Calculated properties

formula  symmetry  case  theory  remark  result  experiment
rhombohedral La4Ti3O12  R-3, rhombohedral  -  r2SCAN meta-GGA  -  calculated band gap 3.44 eV  band gap = 3.95 eV (powder, diffuse reflectance onset)
monoclinic PbGa8O12F4  C2/m, monoclinic  -  rev-vdW-DF2  -  formation energy -1.94 eV per atom  -
Mg2Ti3Fe2  I4/mmm  -  r2SCAN meta-GGA  -  formation energy -0.06 eV per atom  -
V5Ni2Ru  P-4m2  -  r2SCAN meta-GGA  -  largest atomic moment 0.59 μB; magnetisation 0.29 T; size of the spin polarisation at Fermi level 41 %; lead of parallel spins over the best other order 7 meV per magnetic atom  -
tetragonal MnGe2O6  P42/mnm, tetragonal  -  r²SCAN+U+rVV10  -  shear modulus 144 GPa; Young's modulus 364 GPa  -
trigonal Ca5LaGe3  P3m1, trigonal  -  DFT (PBEsol)  -  formation energy -0.59 eV per atom  -
Nb16N17  I-4m2  (001) surface, slab: large  RPBE  -  adsorption energy of CO by RPBE -0.01 eV  -
tetragonal SrZn11  I41/amd, tetragonal  -  r2SCAN meta-GGA  -  shear modulus 58 GPa; Young's modulus 141 GPa  -
orthorhombic Rb12Na5MoBi5Cl  Amm2, orthorhombic  -  r²SCAN+rVV10  -  formation energy -0.38 eV per atom  -
orthorhombic AcAl3  Cmcm, orthorhombic  (100) slab  r2SCAN meta-GGA  -  work function 3.49 eV  -
trigonal calcium tantalum aluminum silicate  P321, trigonal  -  HSE06 hybrid DFT  -  calculated band gap 6.46 eV  -
tetragonal CsPt8Si8  I41/a, tetragonal  -  r2SCAN meta-GGA  -  density 9.78 g/cm³; energy above competing phases 32 meV/atom; cohesive energy 5.56 eV/atom; states at Fermi level 0.18 per eV per atom  -
orthorhombic Ba2ScInTeSe4  Cmc21, orthorhombic  -  the study of doping limits (r²SCAN+rVV10, against HSE06's band edges)  -  n-type doping limit below the conduction-band bottom 0.10 eV  -
NiPd3AuCdAl3  Amm2  (001) surface, slab: large  r2SCAN meta-GGA  -  adsorption energy of H by r2SCAN 0.15 eV; adsorption energy of O by r2SCAN 1.56 eV; adsorption energy of H less that of O by r2SCAN -1.41 eV  -
hexagonal Sc3PbB5  P-6m2, hexagonal  (0001) slab  r2SCAN meta-GGA  -  surface energy 0.38 J/m²  -
Rb2Mg2W3O12  P213  (110) surface  r2SCAN meta-GGA  perhaps lowered by a distortion  surface energy 0.48 J/m²  -